Simulation summary

Within HSE12s, In2B3P4As in R3m is found to have a V/N of 16.4 Å³ per atom.
Within MACE-MPA-0 (machine-learned potential), double perovskite Ba2ScTaO6 in Fm-3m is found to have a V/N of 14.4 Å³ per atom.
Li3AgSr4As4 in I-42m was studied in r2SCAN, where its V/N equals 23.7 Å³ per atom.
K2CaH3F in Immm was studied in HSE06, where its V/N equals 19.6 Å³ per atom.
InAl4P5 in R3m (at 1.5 GPa) was studied in r²SCAN+D3(BJ), where its V/N equals 20.9 Å³ per atom.
HfAuCu4 in F-43m (at 2 GPa) was studied in HSE06, where its V/N equals 13.8 Å³ per atom.
Measurements on SO3 (Pna21) find a volume of 14.49 Å³/atom (diffraction). sulfur trioxide (SO3) in P6322 was studied in PBEsol, where its V/N equals 7.4 Å³ per atom.
Within EAM (force field), ZrNiCuAl in F-43m ((001) plane strained biaxially by -0.75%) is found to have a V/N of 15.0 Å³ per atom.
Within PBEsol, TaW2N3 in R32 is found to have a V/N of 10.2 Å³ per atom.
In experiments on unstrained TiS2 (C2/m), the volume is 39.12 Å³/atom (diffraction). cubic titanium disulfide ((110) plane strained biaxially by -0.75%) was studied in PET-MAD-S 1.6+D3(BJ) (machine-learned potential), where its V/N equals 18.8 Å³ per atom.
Within PET-MAD-S 1.6 (machine-learned potential), GeSi3 in Cmcm ((001) plane strained biaxially by -1.5%) is found to have a V/N of 20.3 Å³ per atom.
BeSnPAs in I212121 was studied in PBEsol, where its V/N equals 20.7 Å³ per atom.
Within r2SCAN, WCo in P4/mmm is found to have a V/N of 12.9 Å³ per atom.
YAlIn2F8 in P-1 was studied in LDA, where its V/N equals 14.4 Å³ per atom.
Within r2SCAN, AlBAs2 in P-4m2 is found to have a V/N of 18.1 Å³ per atom.
NaSnAs in P63mc was studied in r²SCAN+D3(BJ), where its V/N equals 26.5 Å³ per atom.